Calculated properties

Compound	Symmetry	Case	Method	Remark	Result	expt.
monoclinic RbUO3Cl	P2_1/m, monoclinic	-	SOGGA11-X	-	theoretical E_g^dir 6.248 eV	-
trigonal Sr3Ga3Ge2TaO14	P321, trigonal	(0001) plane strained biaxially by +3%, remaining dimensions unchanged	HSE	-	theoretical E_g^dir 5.149 eV; average in-plane normal stress (+ tensile, − compressive) 5.656 GPa	-
C10H12N2O8Se2	P-1	-	HSE06+D3	-	theoretical E_g^dir 5.321 eV	-
tetragonal CuAl2PSe2	I-4m2, tetragonal	-	HSE	-	theoretical E_g^dir 2.096 eV	-
AuAgS4	P2/c	+2% biaxial strain in the (001) plane	B1WC	-	theoretical E_g^dir 1.831 eV	-
cubic Mg6PbO8	Fm-3m, cubic	-	MS2	-	theoretical E_g^dir 2.635 eV	-
orthorhombic Mg2C3	Pnnm, orthorhombic	-	B3LYP	-	theoretical E_g^dir 4.008 eV; median energy of optical transitions 6.294 eV	-
monoclinic C6H4BrNO3	P2_1/c, monoclinic	-	PBE0	-	theoretical E_g^dir 3.163 eV	-
Li2HCl	R-3m	-	vdW-DF-cx	-	theoretical E_g^dir 4.114 eV	-
trigonal Ba3SSe2	P-3m1, trigonal	(11-20)-plane biaxial strain: +2%	GW (G0W0@r2SCAN)	-	theoretical E_g^dir 3.636 eV	-
monoclinic BaSb3	P2_1/c, monoclinic	P = 2 GPa	evGW@r2SCAN	-	theoretical E_g^dir 0.875 eV	-
trigonal Mg3Hg3S4Se2	P3m1, trigonal	-	r2SCAN0	-	theoretical E_g^dir 2.055 eV	-
CTe2	P42/mnm	at 0.5 GPa	HSE06+D3	-	theoretical E_g^dir 2.134 eV	-
CO2	Pa-3	-	GW (G0W0@PBE)	-	theoretical E_g^dir 10.73 eV	-
Mg2Pb3S3Se2	Imm2	+2% biaxial strain in the (001) plane	HSE	-	theoretical E_g^dir 1.525 eV; strain-induced change in total energy 6.217 meV per atom; average in-plane normal stress (+ tensile, − compressive) 2.068 GPa	-
tetragonal SrPdTe	I4_1md, tetragonal	-	MS2	doubtful: the gap is so narrow that the bands may be crossed or inverted	theoretical E_g^dir 0.416 eV	-
2H-YCuO2	P6_3/mmc, hexagonal	(10-10)-plane biaxial strain: -1.2%	HSE	-	theoretical E_g^dir 4.059 eV; directional harmonic mean hole mass ⟨1/m_h*⟩⁻¹ 2.635 m₀	-
anatase TiO2	-	(001)-plane biaxial strain: +1%	B3LYP	-	theoretical E_g^dir 4.268 eV	unstrained TiO2 (anatase, I41/amd): smallest direct gap 3.5 eV
monoclinic ZrS2O8	C2/m, monoclinic	-	DD-PBE0	-	theoretical E_g^dir 6.695 eV; median energy of optical transitions 14.37 eV	-
tetragonal AuScTe2	I-42d, tetragonal	-	vdW-DF3-opt1	-	theoretical E_g^dir 1.292 eV	-
RbCuF6	R-3m	on the lattice of RbAgF6	rSCAN	-	theoretical E_g^dir 1.093 eV	-
orthorhombic WSnO4	-	shear strain of +3.6% between the [010] and [001] directions	HSE	-	theoretical E_g^dir 2.197 eV; strain-induced change in total energy 3.633 meV per atom; shearing stress (τ) 2.334 GPa	unstrained WSnO4 (β, cubic, P213): band gap 2.6 eV
orthorhombic ordered Sc0.625Ga0.375N	Cmmm, orthorhombic	-	r²SCAN	-	theoretical E_g^dir 1.187 eV	-
rhombohedral CsRb2Ag3As2	R-3m, rhombohedral	(0001) plane strained biaxially by -4.5%, remaining dimensions unchanged	vdW-DF-cx	-	theoretical E_g^dir 1.164 eV	-
monoclinic Ga3Al5PAs7	Pm, monoclinic	uniaxially strained by +1.6% along [001]	HSEsol	-	theoretical E_g^dir 1.772 eV	-
cubic LiZrRhGe	F-43m, cubic	-	HSE	-	theoretical E_g^dir 2.625 eV	-
monoclinic Bi2AsSe2	C2/m, monoclinic	-	HSE06+D3(BJ)	-	theoretical E_g^dir 0.525 eV	-
triclinic C6H8N10O10	P-1, triclinic	(010)-plane biaxial strain: +1.6%	PBEsol+D3(BJ)	-	theoretical E_g^dir 2.549 eV	-
chalcostibite CuSbS2	-	-3.6% axial strain along [010] at fixed cross-section	M06-2X	-	theoretical E_g^dir 4.468 eV	unstrained CuSbS2 (Pnma): smallest direct gap 1.45 eV (powder, diffuse reflectance)
orthorhombic MgInBr3	Pnma, orthorhombic	-	HSE06@PBE	-	theoretical E_g^dir 2.967 eV	-
monoclinic Al4InGaP4As2	Cm, monoclinic	uniaxially strained by +1.5% along [001]	GGA-PBEsol	-	theoretical E_g^dir 1.510 eV	-
orthorhombic C8O4S2	Pnnm, orthorhombic	-	DD-RSH-CAM	-	theoretical E_g^dir 3.556 eV	-